According to HSE06, GaPdSc [P-62m, hexagonal] has a calculated band gap of 0.00 eV.

According to HSE06, BiSc4Se3 [Pmmm, orthorhombic] has a calculated band gap of 0.00 eV.

According to M06-SX, strontium metaniobate [Pmma, orthorhombic] has a calculated band gap of 4.13 eV. Measurements on SrNb2O6 (P21/c) find a band gap of 4.18 eV (powder, UV-vis diffuse reflectance absorption edge).

According to HSE06, Si5Ge4Sn [Imm2] (at 4 GPa) has a calculated band gap of 0.59 eV.

According to HSE06, rutile SnO2 [P42/mnm] (-3% biaxial strain in the (100) plane) has a calculated band gap of 3.34 eV. Experimentally, SnO2 (P42/mnm) has a band gap of 3.6 eV (n-type).

At the HSE06 level, PbCd2SSe2 [Cm] (on the lattice of HgCd2SSe2) shows a calculated band gap of 2.03 eV.

At the HSE06+D3 level, C14H8Fe2N6O4S4 [P-1, triclinic] (P = 2 GPa) shows a calculated band gap of 2.93 eV.

At the evGW0@r2SCAN level, Zn3S2Se [P6_3mc, hexagonal] (P = 8 GPa) shows a calculated band gap of 3.59 eV.

According to rev-vdW-DF2, Pt2TiS2Se4 [P-3m1, trigonal] (-1% biaxial strain parallel to (0001)) has a calculated band gap of 0.00 eV.

According to HSEsol, Cu7Fe [I4/mmm, tetragonal] (at the lattice parameters of FePd7) has a calculated band gap of 0.00 eV.

At the DD-RSH-CAM level, C6H13ClN2 [Cmc21] (at 2 GPa) shows a calculated band gap of 8.41 eV.

According to B3LYP, SiO2 [P1] (-1% uniaxial strain along [100]) has a calculated band gap of 7.83 eV. Measurements on unstrained SiO2 (phase not stated) find a band gap of 9.0 eV (300 K).

At the HSE06 level, Fe3GaCd2 [P4/mmm] (on the lattice of Fe3GaAl2) shows a calculated band gap of 0.00 eV.

According to LDA, Ga4As3Bi [P-43m, cubic] (shear strain of +4.5% between the [001] and [110] directions) has a calculated band gap of 0.00 eV.

At the LDA level, Ti2FeF9 [P-3m1] shows a calculated band gap of 0.00 eV.

According to LDA, CsCl-type CoSi [Pm-3m] (-4.5% biaxial strain in the (001) plane) has a calculated band gap of 0.00 eV.